| Compound | Symmetry | Case | experimental value | Theory | Remark | Electron affinity [eV] |
|---|---|---|---|---|---|---|
| Bi2O2Se | I4/mmm | (101) surface, 11.1 Å film | - | HSE06@PBE | - | 3.0 |
| In$_{3}$AlGa$_{2}$P$_{3}$As$_{3}$ | P31m | (10-10) surface, 18.5 Å thick | - | r2SCAN | - | 3.9 |
| AlTaO4 | C2/m | (001) surface, 18.5 Å film | - | PBEsol | - | 3.1 |
| rhombohedral germanium monoselenide | - | two-dimensional structure, 2-layer | GeSe (Pnma): electron affinity 4.27 eV (ionisation energy less the band gap) | LDA | doubtful | 4.7 |
| boron antimonide (BSb) | - | two-dimensional structure | - | PBEsol | - | 4.2 |
| 4H-SiC | P63mc | (10-10) surface, 5.3 Å film, hydrogen-capped | - | PBE+D3(BJ) | - | 1.9 |
| Ge2CO2 | I-4m2 | sheet, 3 layers | - | PBE+D3(BJ) | - | 5.9 |
| InGaO$_{3}$ | R-3 | (0001) surface, 14.1 Å thick | - | PBE | - | 4.3 |
| ordered Cd$_{0.2}$Zn$_{0.8}$Se | R3m | (11-20) surface, 8.2 Å thick | - | PBE | - | 4.0 |
| iron(III) antimonate (FeSbO$_{4}$) | - | (110)-cut slab, ca. 7 Å thick, in the ordered crystal's own setting | - | PBE | - | 6.0 |
| ordered WS$_{1.5}$Se$_{0.5}$ | Pm | two-dimensional structure, 2-layer | - | r2SCAN+D3(BJ) | doubtful | 3.9 |
| CuPt-ordered InGaP2 | R3m | (11-20) surface, 8.0 Å film | - | r2SCAN | - | 3.9 |
| barium zinc fluoride (BaZnF$_{4}$) | Cmc2$_{1}$ | (010) surface, 7.3 Å thick | - | r2SCAN+D3(BJ)-ATM | - | 2.2 |
| gamma-CuI | F-43m | (110) surface, 6.3 Å film | CuI (F-43m): electron affinity 3 eV | optB88-vdW | - | 4.0 |
| wurtzite zinc telluride | - | (10-10) surface, 14.8 Å thick | ZnTe (F-43m): electron affinity 3.5 eV (300 K) | HSE06@PBE | - | 3.1 |
| hexagonal cadmium selenide | - | (10-10) surface, 11.2 Å thick | CdSe (wurtzite, P63mc): electron affinity 4.95 eV (300 K) | r2SCAN | - | 4.3 |
| magnesium silicon nitride (MgSiN$_{2}$) | P3m1 | (11-20) surface, 6.2 Å thick | - | PBE | - | 3.1 |
| chalcopyrite AGS | I-42d | (110) surface, 8.0 Å thick | - | PBEsol | - | 4.3 |
| Mg3SSe2 | I-4m2 | (100) surface, 6.2 Å film | - | PBEsol | - | 3.3 |
| GeSi$_{5}$ | Imm2 | (100) surface, 7.7 Å slab, dangling bonds saturated with H | - | WC | - | 3.5 |
| β-TaNO | P2$_{1}$/c | (001) surface, 5.2 Å thick | - | PBE | - | 4.6 |
| ordered Hf$_{0.5}$Zr$_{0.5}$S$_{2}$ | C2/m | two-dimensional structure, 2-layer | - | HSE06@PBE | - | 4.8 |
| ordered Mg$_{0.5}$Zn$_{0.5}$S$_{0.25}$Te$_{0.75}$ | Cm | (010) surface, 8.5 Å thick | - | PBE | - | 3.3 |
| corundum-type In2O3 | R-3c | (0001) surface, 9.6 Å film | In2O3 (Ia-3): electron affinity 4.45 eV | rSCAN | - | 4.6 |
| ordered Sn$_{0.75}$Ge$_{0.25}$SSe | P3m1 | two-dimensional structure, 1L nanosheet | - | PBE+D3(BJ) | doubtful | 5.6 |
| sodium nitrite (NaNO$_{2}$) | Imm2 | (110) surface, 6.1 Å thick | - | HSE06@PBE | - | 2.3 |
| lithium metaborate (LiBO$_{2}$) | P2$_{1}$/c | (010) surface, 10.9 Å thick | - | r2SCAN | - | 0.7 |
| SnCd$_{2}$Se$_{2}$Te | P3m1 | (11-20) surface, 4.2 Å thick | - | PBEsol | - | 3.4 |
| Ge$_{2}$BiSbTe$_{5}$ | Cm | (010) surface, 6.1 Å thick | - | PBEsol | - | 3.8 |
| alpha-tin(II) selenide | - | two-dimensional structure, 1L nanosheet | SnSe (orthorhombic (GeS-type, Pnma)): electron affinity 4.03 eV ((100) face, photoemission plus optical absorption) | rev-vdW-DF2 | - | 3.6 |
| rhombohedral chromium trichloride | R-3 | two-dimensional structure, 1L nanosheet | - | rev-vdW-DF2 | - | 5.0 |
| ordered Cd$_{0.5}$Mg$_{0.5}$O | R-3m | (10-10) surface, 5.4 Å thick | - | PBEsol | - | 3.8 |